DFT results

NpIn3 (space group Pm-3m) by SOGGA11 -> largest spin moment on one atom 3.954 μB; vs experiment: ordered moment = 1.5 μB (for Np, 4 K, Mössbauer spectroscopy)